Computed values

| formula | space group | case | measured | theory | volume per atom [A^3/atom] |
|---|---|---|---|---|---|
| tetragonal InTlS₂ | I4/mcm | - | InTlS2 (P63/mmc): volume 23.63 Å³/atom (diffraction) | DFT (LDA) | 23.9 |
| Ba4Pd2CuAuP4 | Imm2 | - | - | DFT-PBEsol | 23.6 |
| tetragonal ordered Ta₁.₅Nb₀.₅W | P4/mmm | - | - | HSE03 | 17.2 |
| alpha-PbO2-type GeO₂ | Pbcn | (001)-plane biaxial strain: +0.75% | unstrained GeO2 (P42/mnm): volume 9.26 Å³/atom (diffraction) | rigid-ion Morse (force field) | 9.4 |
| monoclinic SiSeH₂ | Cm | - | - | DFT (LDA) | 17.7 |
| AlB2-type MnB2 | P6/mmm | - | volume 7.93 Å³/atom (diffraction) | DFT-PBEsol | 7.4 |
| tetragonal Na₃BiS₄ | I-42m | - | - | DFT-PBEsol | 29.5 |
| trigonal ScInPbI₆ | P312 | - | - | PET-OMat-S (machine-learned potential) | 45.9 |